Calculated properties

We ran r2SCAN+rVV10 on CaMg5As4 in P-3m1 and found that its directional harmonic mean hole mass ⟨1/m_h*⟩⁻¹ is 0.264 m₀.

We ran DFT (r2SCAN) on scheelite zirconium germanate (+1.5% biaxial strain in the (001) plane) and found that its volume is 10.7 Å³/atom. Experimentally, unstrained ZrGeO4 (I41/a) has a volume of 10.41 Å³/atom (diffraction).

We ran GFN1-xTB (tight binding) on ordered In0.25Ga0.75N in Amm2, No. 38 (+1% biaxial strain in the (001) plane) and found that its volume is 14.0 Å³/atom.

When CoGe2N2S2 in C2/m (at 2 GPa) is calculated with r2SCAN+rVV10, the lowest q = 0 optical phonon frequency ν_opt (minus sign if imaginary) is 146.0 cm-1.

We ran DFT (r2SCAN) on B-type scandium(III) oxide (+1.5% uniaxial strain along [001], other dimensions held) (remark: without LO-TO splitting) and found that its highest-frequency Γ mode without LO–TO splitting is 670 cm-1. Experiment gives unstrained Sc2O3 (Ia-3) a highest zone-centre phonon of 669 cm⁻¹ (powder, Raman).

We ran evGW0@r2SCAN on YCuW2O8 in P-1 and found that its calculated minimum direct band gap is 2.750 eV.

We ran hybrid DFT (HSE06) on In2 N4 Si1 Zn1 in Pm, No. 6 and found that its calculated E_g is 1.55 eV.

We ran DFT-PBEsol on BaSrIn2O6 in Fm-3m and found that its volume is 14.6 Å³/atom.

When wurtzite gallium(III) nitride (-2.4% uniaxial strain along [1-100]) is calculated with GFN1-xTB (tight binding), the strain energy is 3.456 meV per atom and the uniaxial stress σ (positive in tension) is -3.545 GPa.

When Pd1 Rb2 S1 Se1 in Imm2, No. 44 is calculated with DFT (LDA) (remark: doubtful), the directional harmonic mean hole mass ⟨1/m_h*⟩⁻¹ is 1.258 m₀.

When Mn1 Ta1 Zr2 in Immm, No. 71 (on the lattice of TaNb2Mn) is calculated with MACE-MPA-0 (machine-learned potential) (remark: without LO-TO splitting), the highest-frequency Γ mode without LO–TO splitting is 268 cm-1.

We ran PET-MAD-S 1.6 (machine-learned potential) on Fr1 I2 K1 in R-3m, No. 166 (-3% biaxial strain in the (0001) plane) and found that its volume is 51.9 Å³/atom.